At the TPSS level, orthorhombic tridymite (silicon(IV) oxide) (#20) shows a volume of 16.1 Å³/atom. Measurements on it find a volume of 15.08 Å³/atom (diffraction).